Formula	Space group	System	Functional	Remark	Result	measured
In3AlP3Sb	Pmm2	-	r2SCAN meta-GGA	-	volume 26 Å3/atom	-
chalcopyrite CuGaS2	I-42d	-3% uniaxial strain along [110]	PET-OMat-S (machine-learned potential)	-	wavenumber of the lowest-lying optical phonon at the Brillouin zone centre (negative if imaginary) 74.18 cm-1	-
tetragonal La$_2$AgCu	P4/mmm, no. 123	-	PET-OMat-S (machine-learned potential)	-	ΔH$_f$ -0.2 eV/atom	-
cubic Cu$_3$Si	Pm$\bar{3}$m, no. 221	-	DFT (PBEsol)	-	ρ(300 K) 5 uOhm cm	Cu3Si (phase not stated): resistivity 53 μΩ cm (film, 293 K)
MgZr2Rh	P4mm	-	rSCAN	doubtful: it includes the strain energy of another functional's geometry	ΔH$_f$ -0.4 eV/atom	-
tetragonal RbCsMgBrCl$_3$	I4mm, no. 107	-	vdW-DF2	-	ΔH$_f$ -2.3 eV/atom	-
rhombohedral Zr$_3$Si$_4$C$_7$	R3m, no. 160	-	DFT (PBEsol)	-	hole eff. mass (directional harmonic avg.) 1.514 mₑ	-
cubic TiC	-	-	r2SCAN-L	-	density of states within about 0.2 eV of the Fermi energy 0.137 states/eV per atom	-
orthorhombic In$_3$AlSbAs$_3$	Pmm2, no. 25	cell parameters taken from In$_3$AlSbP$_3$	DFT (PBEsol)	without LO-TO splitting	ω$_{max}$(Γ) 366 cm-1	-
Ba2Sc2O5	P4/mmm	at 6 GPa	HSE06 hybrid DFT	without LO-TO splitting	ω$_{max}$(Γ) 783 cm-1	-
HgPb2I4	C2/m	-	DFT (PBEsol)	-	hole eff. mass (directional harmonic avg.) 0.644 mₑ; arithmetic mean of the Voigt and Reuss shear moduli 3.26 GPa; Hill-averaged Young's modulus 8.18 GPa; VRH Poisson's ratio 0.254; longitudinal acoustic velocity (polycrystalline average) 1.320 km s⁻¹	-
triclinic MgZn$_3$CdTe$_5$	P1, no. 1	-	PET-OMat-S (machine-learned potential)	-	ΔH$_f$ -0.5 eV/atom	-
monoclinic Al$_6$P$_3$SbAs$_2$	Cm, no. 8	-	DFT (PBEsol)	-	ΔH$_f$ -0.4 eV/atom	-
hexagonal Zr$_5$NbN$_6$	P$\bar{6}$m2, no. 187	-	DFT (PBEsol)	-	wavenumber of the lowest-lying optical phonon at the Brillouin zone centre (negative if imaginary) 82.27 cm-1; e-ph resistivity at 300 K (I ∥ ab) 57.48 uOhm cm; ρ$_{ph}$(300 K) along c 16.26 uOhm cm; electron-phonon coupling constant λ 0.426; 300 K electron mean free path 6.402 nm	-
cubic LiYRhP	F$\bar{4}$3m, no. 216	-	r2SCAN meta-GGA	-	hole eff. mass (directional harmonic avg.) 0.251 mₑ	-
epsilon-Fe	-	-	r2SCAN meta-GGA	-	density of states within about 0.2 eV of the Fermi energy 1.146 states/eV per atom; average v$_F$ 3.840 10⁵ m/s	-
tetragonal ZrTi$_2$VGe$_2$	P4mm, no. 99	-	DFT (PBEsol)	-	product of resistivity and electron mean free path in the ab plane 10.16 10⁻¹⁶ Ω m²; ρ$_{0λ}$ along c 20.69 10⁻¹⁶ Ω m²; VRH Poisson's ratio 0.335	-
Cs4ZnP2	R-3m	-1.6% biaxial strain in the (0001) plane	r2SCAN meta-GGA	-	(0001) out-of-plane strain 0.674 %	-
VSi	P213	-	DFT (PBEsol)	-	density of states within about 0.2 eV of the Fermi energy 0.497 states/eV per atom	-
tetragonal SiC	P4$_2$/mnm, no. 136	+0.8% (001) biaxial strain	GFN1-xTB (tight binding)	-	calculated lowest direct bandgap 3.452 eV	unstrained SiC (cubic, F-43m): smallest direct gap 6.0 eV (300 K)
rhombohedral In$_4$GaAs$_2$Bi$_3$	R3m, no. 160	-	HISS	-	calculated bandgap energy 0.0 eV	-
InBN2	P-4m2	at 3 GPa	r2SCAN meta-GGA	-	volume 10 Å3/atom	-
hexagonal BaZnBO$_3$F	P$\bar{6}$, no. 174	+2% (11$\bar{2}$0) biaxial strain	PET-MAD-S 1.6 (machine-learned potential)	-	volume 14 Å3/atom	unstrained BaZnBO3F (P-6): volume 13.59 Å³/atom (diffraction)
tetragonal YCo$_2$NiB	P4/mmm, no. 123	cell parameters taken from YRh$_2$NiB	HISS	-	calculated bandgap energy 0.0 eV	-
CsLiMgS2	C2/m	-	MACE-MPA-0 (machine-learned potential)	-	ΔH$_f$ -1.4 eV/atom	-
orthorhombic Cs$_3$Au$_2$Br	Immm, no. 71	-	vdW-DF3-opt2	without LO-TO splitting	ω$_{max}$(Γ) 83 cm-1	-
tetragonal TaAu$_3$	P4/mmm, no. 123	-	r2SCAN meta-GGA	-	product of resistivity and electron mean free path in the ab plane 7.730 10⁻¹⁶ Ω m²; ρ$_{0λ}$ along c 13.74 10⁻¹⁶ Ω m²	-
monoclinic HfTi$_2$PtS$_8$	C2/m, no. 12	-	r2SCAN meta-GGA	-	K$_0$ 49 GPa	-
rhombohedral SrPdH$_2$	R$\bar{3}$m, no. 166	-	vdW-DF-cx	-	electron band mass 0.25 mₑ	-
cubic perovskite LiTaO$_3$	-	-	SOGGA	-	volume 12 Å3/atom	LiTaO3 (R3c): volume 10.56 Å³/atom (diffraction)
rhombohedral InGeSb$_2$	R$\bar{3}$m, no. 166	-	r2SCAN meta-GGA	-	a-axis lattice constant 4.147 Å; unit-cell edge length c 21.05 Å; crystal density 6.848 g/cc; average nearest-neighbor distance 2.932 Å	-
tetragonal Ta$_3$NbPd$_4$	I4/mmm, no. 139	-	SevenNet-0 (machine-learned potential)	-	K$_0$ 198 GPa	-